Calculated properties

Calculations on KNa2ScI6 (R3) with diffusion Monte Carlo on cohesion (with LDA's fixed nodes) yield a diffusion Monte Carlo cohesive energy of 3.02 eV per atom.
With derived from r2SCAN and from diffusion Monte Carlo on cohesion (with LDA's fixed nodes), we obtain for Sc2O2Se (P63/mmc) an E_coh/V (DMC) of 0.443 eV/Å³.
Calculations on Sc2ZrN3 (P-3m1) with DFT-r2SCAN yield a volume per atom of 11.6 Å3/atom.
With r2SCAN+rVV10, we obtain for LaCd3As3 (Ama2) a magnetic moment of 0.00 μ_B/atom.
With DFT-r2SCAN, we obtain for Hf3FeCo8 (R3m) a site magnetic moment (max.) of 3.13 μB, a saturation magnetisation μ_0M_s of 0.95 T, an absolute DOS spin polarization at E_F of 32 % and an energy change from FM to the most stable non-FM ordering of 30 meV per magnetic atom.
Calculations on KLi2As (Pmmn) with DFT-r2SCAN yield a magnetic moment of 0.00 μ_B/atom.
Calculations on AlSiCN (P3m1) with DFT-r2SCAN yield a modulus of elasticity in shear of 157 GPa and a Young modulus of 380 GPa.
Calculations on the (201) surface of Cs3SbS3 (P213) with r2SCAN+rVV10 (remark: perhaps lowered by a distortion) yield a surface energy per unit area of 0.29 J m⁻².
With diffusion Monte Carlo on cohesion (with LDA's fixed nodes, against r2SCAN), we obtain for brenkite (Ca2(CO3)F2) a cohesive energy correction ΔE_coh from diffusion quantum Monte Carlo of -0.09 eV per atom.
With DFT-r2SCAN, we obtain for the (112) surface of Fe2CoAl (Immm) a work function Φ of 4.74 eV.
With HSEsol, we obtain for Cu2CoO4 (Fd-3m) a heat of formation of -0.77 eV per atom.
Calculations on YI3 (R-3) with r2SCAN+rVV10 yield a bulk modulus B_0 of 12 GPa.
Calculations on the (100) surface of rock salt PbTe (Fm-3m) with r2SCAN+rVV10 yield a surface energy per unit area of 0.36 J m⁻².
Calculations on YCo4B (P6/mmm) with DFT-r2SCAN (remark: the magnetic order is undecided) yield a site magnetic moment (max.) of 1.92 μB, a saturation magnetisation μ_0M_s of 0.71 T and an absolute DOS spin polarization at E_F of 24 %. In experiments on YCo4B (P6/mmm), the ordered moment is 1.6 μB (powder, for Co, neutron diffraction) and the saturation moment per atom is 0.45 μB (4.2 K, magnetization isotherms up to 9 T).
Calculations on ScMnGe (P-62m) with DFT-r2SCAN yield a site magnetic moment (max.) of 3.55 μB, a saturation magnetisation μ_0M_s of 0.00 T, an absolute DOS spin polarization at E_F of 0.00 % and an energy change from FM to the most stable non-FM ordering of -54 meV per magnetic atom.
With DFT-r2SCAN, we obtain for BaVO3 (P-3m1) a magnetic moment of 0.00 μ_B/atom.